Computed values

| compound | symmetry | case | functional | maximum site-projected spin moment [Bohr magnetons] | experiment |
|---|---|---|---|---|---|
| GdGaAl2O6 | Cm | - | HSE06+D3(BJ) | 6.774 | - |
| NaCrO2 | C2/m | - | HSE06 | 2.874 | - |
| CrSBr | Pmmn | spins alternating (010) planes | PBEsol | 2.646 | CrSBr (Pmmn): ordered moment 3.09 μB (for Cr, at 1.8 K, by neutron diffraction, on a powder) |
| NiWO4 | P2/c | - | mBJ | 1.798 | ordered moment 2.25 μB (single crystal, for Ni, single-crystal neutron diffraction) |